formula; symmetry; functional; remark; mean atomic volume [Å³/atom]; experiment
cubic iron disulfide; -; MACE-MPA-0 (a learned potential that was trained on PBE), at its own relaxed structure and not DFT's; -; 13; volume = 13.24 Å³/atom (diffraction)
monoclinic AsSeI; P2₁/c, No. 14; BEEF-vdW; it relaxed far from the starting structure; 37; volume = 30.09 Å³/atom (diffraction)